DFT results

Crystal  Space group  Case  Theory  Remark  Result  lab value
tetragonal Ni5TlP  P4/mmm  -  OFR2  -  average volume per atom 12 A^3/atom  -
orthorhombic ordered Ba0.25Sr0.75O  Cmmm  -  r2SCAN+rVV10  -  direction-averaged hole mass mh (harmonic mean) 1.234 m_e  -
monoclinic ZrCrSe4  P2/m  -  PET-OMat-S (machine-learned potential)  doubtful: it includes the strain energy of another functional's geometry  formation energy from the elements -0.9 eV atom⁻¹  -
orthorhombic ordered In0.25Al0.75P  Amm2  cell parameters taken from GaAl3P4  r²SCAN  -  computed direct band gap 1.690 eV  -
SnHgZn2S4  I-42m  -3% biaxial strain in the (001) plane  r²SCAN  -  average volume per atom 24 A^3/atom  -
tetragonal RbBrF  I4/mmm  -  GGA-PBEsol  -  average volume per atom 26 A^3/atom  -
HgTe  F-43m  -3% biaxial strain in the (110) plane  GGA-PBEsol  -  computed band gap 0.0 eV  unstrained HgTe (F-43m): band gap = 0.0 eV (300 K)
rhombohedral HfSiC2  R3m  -  r²SCAN  -  strong-absorption onset (α = 10 μm⁻¹) 2.021 eV; reflectance R at λ = 589 nm 34.66 %; optical constant n at 589 nm 3.775; extinction coefficient κ (λ = 589 nm) 0.558; optical constant n at 193 nm 2.656; extinction coefficient κ (λ = 193 nm) 1.865  -
tetragonal Cu2CoCl4  I-42m  -  r²SCAN  doubtful  direction-averaged hole mass mh (harmonic mean) 2.438 m_e  -
orthorhombic Zr3Ga5  Pmmm  -  r²SCAN  -  average volume per atom 18 A^3/atom  -
orthorhombic Ag13In3  Amm2  -  DFT-LDA  -  electronic DOS in a window of about ±0.4 eV centered on the Fermi energy 0.297 states/eV per atom  -
monoclinic Ag2CdSiSTe3  Cm  ordered, space group Cm, 50% unlike pairs  GGA-PBEsol  -  formation energy from the elements -0.2 eV atom⁻¹  -
tetragonal Ni5SnP  P4/mmm  -  SevenNet-l3i5 (machine-learned potential)  -  average volume per atom 12 A^3/atom  -
FeMnPtPd2Ni3  Pm  -  HSE  doubtful: the cell isn't fully relaxed  computed band gap 0.0 eV  -
triclinic Li2HgGeS3Se  P1  ordered, space group P1, 67% unlike pairs  SevenNet-0 (machine-learned potential)  -  average volume per atom 23 A^3/atom  -
cubic Ag3AuTe2  I4_132  -  GGA-PBEsol  -  average volume per atom 22 A^3/atom  volume = 23.37 Å³/atom (diffraction)
hexagonal Sc3Sb2Te  P6_3/mmc  -  MACE-MPA-0 (machine-learned potential)  -  wavenumber of the lowest-lying optical phonon at the Brillouin zone centre (negative if imaginary) 48.22 cm-1  -
magnesite (MgCO3)  R-3c  -  GGA-PBEsol  -  electron band mass 1.18 m_e  -
TiPtO4  P2/m  -  GGA-PBEsol  -  electronic DOS in a window of about ±0.4 eV centered on the Fermi energy 0.124 states/eV per atom  -
rhombohedral MoNi4  R-3m  -  r²SCAN  -  total magnetic moment per atom 0.5 Bohr magnetons per atom  -
orthorhombic Mo3PtB4  Pmmm  -  PET-OMat-S (machine-learned potential)  -  average volume per atom 10 A^3/atom  -
rhombohedral V3Cr3Ge2  R32  +0.8% biaxial strain parallel to (0001)  optB88-vdW  -  electronic DOS in a window of about ±0.2 eV centered on the Fermi energy 0.523 states/eV per atom  -
Zn2Gd  Fd-3m  +2% uniaxial strain along [110], other dimensions held  GGA-PBEsol  -  computed band gap 0.0 eV  -
cubic perovskite barium titanate  -  external pressure of 8 GPa  r²SCAN  -  computed direct band gap 2.357 eV  BaTiO3 (Pm-3m) at ambient pressure: band gap = 3.41 eV (thermal gap from high-temperature equilibrium conductivity (above 600 C), conductivity minimum vs PO2)